Computed values

EV93 run on LaAg2Zn [R-3m], (10-10) surface, 7.9 Å film (remark: doubtful: the cells may differ in a second way, such as a distortion that only some of them made, so their differences needn't come from the stated change) finished: work function = 2.79 eV
PBEsol run on Ta8Pt [I4/mmm], (100) surface, 4.8 Å film finished: surface energy = 3.30 J/m²
HSE06 run on TlHgCl3 [Pnma], (010) surface, 8.6 Å thick finished: calculated smallest direct gap = 3.998 eV [measured: bulk TlHgCl3 (Pnma): band gap = 2.74 eV (single crystal, 292 K, optical absorption edge)]
BEEF-vdW run on Ti3Sn [Pm-3m], Mn_Ti defect, on 1 of 24 sublattice sites (remark: doubtful: the result may owe much to the strain of another method's geometry) finished: net spin moment of the cell = 2.158 μB
HSE06+D3 run on BiSF [P3m1], two-dimensional structure, 2-layer (remark: doubtful) finished: ionization potential = 7.59 eV
r2SCAN+D3(BJ)-ATM+SOC run on Ca2HfPt7P3 [I-4m2], V_Pt^{×} defect (site 1 of 4), 26-atom cell, chemical potentials of the pure elements (remark: doubtful: it includes the strain energy of another functional's geometry) finished: formation energy = 2.13 eV
PBEsol+U run on Na2CoF2Cl2 [C2/m] finished: largest spin moment on one atom = 2.634 μB
HSE06 run on MgPt5Zn4 [P4/mmm], (110) surface, 8.1 Å thick finished: calculated band gap = 0.00 eV
PET-MAD-S 1.6 (machine-learned potential) run on ScAgCuIn [F-43m] finished: bulk modulus = 84 GPa
PET-OMat-S (machine-learned potential) run on Pt6PdSn [P4/mmm], V_Sn^{×} defect, 32-atom cell, chemical potentials of the pure elements finished: formation energy = 2.10 eV
AM05 run on β-ditantalum nitride, Ba_Ta defect, on 1 of 18 sublattice sites finished: density of states within about 0.4 eV of the Fermi level = 0.368 states/eV per atom
mBEEF run on CaPt7Bi2P2 [I4/mmm], Cu_Pt defect (12-fold site), on 1 of 14 sublattice sites finished: density of states within about 0.4 eV of the Fermi level = 0.351 states/eV per atom
r2SCAN+rVV10 run on Li2PdI6, K_Li defect in a sheet, on 1 of 8 sublattice sites finished: electron affinity = 5.52 eV
r2SCAN+SOC run on Pt2Au, slab cut parallel to the (0001) plane, approximately 14 Å thick, {111} in cubic notation finished: density of states within about 0.2 eV of the Fermi level = 0.935 states/eV per atom
LAK run on NbPt2 [Immm], In_Pt defect, on 1 of 18 sublattice sites (remark: doubtful: it includes the strain energy of another functional's geometry) finished: substitution energy = 0.86 eV
N12 run on Cd6SnO8 [Fm-3m], H_i^{×} defect, 30-atom cell, chemical potentials of the pure elements (remark: doubtful) finished: formation energy = -0.01 eV